Calculated properties

rhombohedral Hf2Mo3 (R-3m) was studied in HSE06, where its calculated band gap Eg equals 0.0 eV. Within r²SCAN+D3(BJ), monoclinic C12H9NOS2 (P2_1/c) is found to have a calculated band gap Eg of 2.8 eV. orthorhombic Sr12Ag2TlIn (Cmmm) was studied in mBEEF, where its calculated band gap Eg equals 0.0 eV. Within HSE06, cubic MgCoIrSn (F-43m) is found to have a calculated band gap Eg of 0.0 eV. Within HSE06, tetragonal Pd20AgAu3 (I4/mmm) (uniaxial [110] strain of +1.6%) is found to have a calculated band gap Eg of 0.0 eV. Within HSE06, CsAuS (Cmcm) is found to have a calculated band gap Eg of 2.8 eV. rhombohedral COTe (R3m) (at a pressure of 0.5 GPa) was studied in HSE06+D3, where its calculated band gap Eg equals 3.7 eV. hexagonal WSSe (P-6m2) (+1% biaxial strain parallel to (0001), zero out-of-plane strain) was studied in r²SCAN+D3(BJ), where its calculated band gap Eg equals 0.6 eV. In experiments on WSSe (P3m1), the optical gap is 1.89 eV (film, 1 layer, 4 K, reflectance contrast and photoluminescence).